First-principles data

formula; symmetry; system; functional; remark; average electron effective mass [m0]; experiment
YMg2SbO6; R3; +1.2% [0001]/[1-100] shear strain; TASK; -; 0.62; -
Sn2TiO4; P42/mbc; -3% uniaxial strain along [110]; mBEEF; -; 1.45; -
CdCaPH; P6_3mc; -; r²SCAN; -; 0.46; -
ordered Al0.5Ga0.5Te; Cm; -; HSE06+D3; doubtful; 0.28; -
Sn4Se3Te; -; sheet, +2.25% biaxial strain in its plane; HSE12s; -; 0.18; -
21H-carborundum; P3m1; under biaxial strain of -1% in the (0001) plane; HSE; -; 0.48; unstrained SiC (alpha, wurtzite, P63mc): electron mass = 0.6 m_e (300 K)
chalcopyrite cadmium silicon diarsenide; -; under uniaxial strain of -1% in the [001] direction; GGA-PBEsol; -; 0.05; -
C2N4O4S3; C2/c; external pressure of 3 GPa; optB88-vdW; -; 2.78; -
SrHfS3; I4/mcm; -; GGA-PBEsol; -; 0.33; -
C6H11NO2; P-1; under uniaxial strain of +1% in the [010] direction; r2SCAN+D3(BJ); doubtful: a label or description may not fit the structure that was computed; 2.39; -
NiAs-type baria; -; (10-10)-plane biaxial strain: -3%, cell clamped out of plane; r2SCAN+D4; doubtful; 0.54; unstrained BaO (phase not stated): electron mass = 0.59 m_e (600 K, Hall mobility)
Rh3IrHf4As4; P-43m; -; vdW-DF-cx; -; 0.12; -
HfSrN2O8; P-3; -; MGGAC; doubtful; 3.13; -
Pb2FeC6N6; P-3; -; rVV10; -; 1.56; -
CdI2 (cadmium diiodide); -; isolated sheet; DFT-LDA; -; 0.43; -
CdRbCl2Br; P4/mmm; under uniaxial strain of +1% in the [001] direction; EV93; -; 0.26; -
C6H9N5Pd; P-1; external pressure of 8 GPa; r2SCAN+rVV10; doubtful; 3.76; -
Pt2ZrSe6; P-31m; -; MS-PBEl; doubtful; 0.82; -
CO2 (carbon dioxide); P4_2/mnm; external pressure of 1.5 GPa; HSE06+D3; -; 0.71; -
Pb3Hf2S7; I4/mmm; -; SCAN+rVV10; doubtful: the result may have an error that comes from the set-up or the analysis; 0.30; -
Hf2TiS5Se; Cm; -; TM; doubtful; 0.61; -
chalcopyrite silver gallium disulfide; I-42d; -; SCAN; -; 0.17; -
As2SeTe2; R-3m; -; r²SCAN; -; 0.10; -
ordered Al1.5Ga0.5Se3; Cm; -; GGA-PBEsol; -; 0.38; -
Al4GaP4As; R3m; +2.4% [0001]/[11-20] shear strain; r²SCAN; -; 0.34; -
PbHfSiO5; C2/c; -1.5% biaxial strain in the (100) plane; HSE; doubtful; 1.33; -
InAl2P2As; P3m1; on the lattice of GaAl2P2As; GGA-PBEsol; -; 0.38; -
Hf2TiSiO8; P2/m; at 9 GPa; GGA-PBEsol; -; 1.19; -
In2Ga3P5; Imm2; +1.6% biaxial strain in the (100) plane, other dimensions held; HSE; -; 0.10; -
Bi2S3 (bismuth sulphide); P31c; under biaxial strain of +1.6% in the (0001) plane; GGA-PBEsol; -; 0.23; Bi2S3 (Pnma): electron mass = 0.76 m_e (polycrystal, 3.4e+19 carriers per cm³, 295 K)
Al3In2AsP4; R3m; under biaxial strain of +0.8% in the (0001) plane; r²SCAN; -; 0.36; -
NbTl2O3F; I4mm; under uniaxial strain of -1.5% in the [100] direction; SCAN+rVV10; doubtful; 0.48; -